AuZnAl (space group F-43m) was studied in DFT (PBEsol), where its formation energy equals -0.29 eV per atom.

Within DFT (PBEsol), 4H-Ge ((0001) biaxial strain, ε = -1%) is found to have a lattice constant a of 3.977 Å, a lattice constant c of 13.22 Å, a density of 5.330 g/cm³, a mean distance to the nearest neighbour of 2.445 Å, a shortest distance from Ge to its first shell of neighbours of 2.445 Å and a longest distance from Ge to its first shell of neighbours of 2.475 Å. Measurements on unstrained Ge (4-layer polytype, P63/mmc) find a = 3.99, c = 13.107 Å (powder X-ray diffraction refinement). Measurements on unstrained Ge (diamond, Fd-3m) find a density of 5.32 g/cm³ (298 K).

MnPtAgGe (space group F-43m) was studied in MACE-MPA-0 (machine-learned potential), where its formation energy equals -0.09 eV per atom.

Within MS2, ordered Ge0.75Si0.25O2 (space group Cc, No. 9) (remark: doubtful: it includes the strain energy of another functional's geometry) is found to have an energy relative to the P2/m order of -2.829 meV/atom.

SnSiO4 (space group Pc) (+4.5% biaxial strain in the (001) plane) was studied in DFT (r2SCAN), where its longest distance from O to its first shell of neighbours equals 1.628 Å and its strain normal to the (001) plane equals -2.100 %.

Within DFT (PBE), Al2BiScO6 (space group R3, No. 146) (+3% (0001) biaxial strain, out-of-plane dimension fixed) is found to have a mean electron effective mass of 0.70 electron masses.

8H-ZnS (space group P63mc) (+1% uniaxial strain along [0001]) was studied in DFT (r2SCAN), where its energy relative to the unstrained cell equals 0.648 meV/atom and its uniaxial stress, positive in tension equals 1.252 GPa.

Within DFT (r2SCAN), LiBS2 (space group P3m1) (-2% uniaxial strain along [0001]) (remark: doubtful: the k-points may have missed a band edge, or a crossing of bands) is found to have a mean electron effective mass of 0.39 electron masses.

Within r2SCAN+rVV10, GeInSb3Te7 (space group P3m1, No. 156) is found to have a density of states within about 0.4 eV of the Fermi level of 0.155 states/eV per atom.

Within DFT (r2SCAN), ordered Si0.5Sn0.25Ge0.25 (space group P31m, No. 157) ((0001) biaxial strain, ε = -3%) is found to have an energy relative to the unstrained cell of 26.14 meV/atom and a mean in-plane stress, positive in tension of -6.099 GPa.

Within DFT (PBE), Al3As2Sb (space group I-4m2) (+2% biaxial strain in the (001) plane, other dimensions held) (remark: doubtful) is found to have a static dielectric constant of 13.1.

NbTa2HfC4 (space group Cm, No. 8) was studied in DFT (r2SCAN), where its formation energy equals -0.86 eV per atom.

ordered InGa0.5Al0.5O3 (space group P-6m2, No. 187) (+1.6% axial strain in the [0001] direction) was studied in DFT (PBEsol), where its volume equals 11.3 Å³ per atom.

L12 Pt3V was studied in DFT (PBEsol), where its elastic constant C44 equals 155.0 GPa, its largest spin moment on one atom equals 1.367 μB, its Poisson's ratio (Hill average) equals 0.303, its longitudinal speed of sound in a polycrystal equals 4.907 km/s, its transverse speed of sound in a polycrystal equals 2.607 km/s and its elastic Debye temperature equals 355.8 K. In experiments on Pt3V (phase not stated), the ordered moment is 1 μB (for V, 1.7 K, atomically ordered).

Within SevenNet-0 (machine-learned potential), ordered Mg0.125Hg0.875O (space group P3m1, No. 156) is found to have a bulk modulus of 83 GPa.

Within DFT (r2SCAN), NiCoSi4 (space group R-3m, No. 166) ((0001) biaxial strain, ε = -2%) is found to have a strain normal to the (0001) plane of 1.239 %.